According to DFT (r2SCAN), tetragonal Mg3La4Ge in P4/mmm ((110)-plane biaxial strain: +0.5%) has a density of states N(E) averaged over approximately EF ± 0.2 eV of 0.943 states/eV per atom, an energy relative to the unstrained structure of 0.359 meV atom⁻¹ and a mean in-plane stress σ∥ (positive = tensile) of 0.415 GPa.
According to mBJ, Sc2Ge2O7 in C2/c has a theoretical E_gap of 5.87 eV.
According to DFT-PBEsol, hexagonal Sb2O3 in P6_3mc has an average electron effective mass of 0.40 m₀.
At the MACE-MPA-0 (machine-learned potential) level, trigonal Cd2PbS3 in P-3m1 shows a cell volume per atom of 22.7 Å³ per atom.
At the mBJ level, orthorhombic CuAgGa4As2Te4 in C222 (P = 8 GPa) shows a theoretical minimum direct band gap of 1.151 eV.
According to SevenNet-0 (machine-learned potential), orthorhombic PdCuPSeS in Cmc2_1 (remark: doubtful: it relaxed to a cell whose proportions differ from the given one's by over 8%) has a bulk modulus of 63 GPa.
According to hybrid DFT (HSE06), orthorhombic Ga2GeO5 in Pnnm (P = 5 GPa) has a theoretical minimum direct band gap of 4.598 eV.
According to HSEsol, Zn5CrNi2O8 in P4/mmm has a net magnetization of 0.47 μB per atom.
At the DFT (r2SCAN) level, LaAg7O12 in Im-3 shows a density of states N(E) averaged over approximately EF ± 0.4 eV of 0.308 states/eV per atom.
At the mBJ level, NaCl in R3m (-3% biaxial strain in the (11-20) plane) shows a theoretical minimum direct band gap of 8.932 eV. When unstrained NaCl (Fm-3m) is measured, the band gap is 9.0 eV.
According to SevenNet-l3i5 (machine-learned potential), tetragonal Co6IrPt in P4/mmm has a heat of formation of 0.00 eV/atom.
At the SG4 level, CdGeAs2 in Amm2 (remark: doubtful: it includes the strain energy of another functional's geometry) shows a heat of formation of 0.08 eV/atom. When CdGeAs2 (I-42d) is measured, the formation enthalpy is -64.8 kJ/mol.
According to SCAN, cubic perovskite LaTiO3 (P = 16 GPa) has a density of states N(E) averaged over approximately EF ± 0.2 eV of 0.369 states/eV per atom.
According to DFT (r2SCAN), rhombohedral Li5HF4 in R-3m has an average electron effective mass of 0.74 m₀.
According to hybrid DFT (HSE06), tetragonal V2FeNi3 in P4/mmm has a density of states N(E) averaged over approximately EF ± 0.2 eV of 0.450 states/eV per atom, a spin polarization around the Fermi energy of -20.38 % and a largest atomic spin magnetic moment of 3.211 Bohr magnetons.
At the PET-OMat-S (machine-learned potential) level, hexagonal HfCo6Ge6 in P6/mmm shows a heat of formation of -0.31 eV/atom.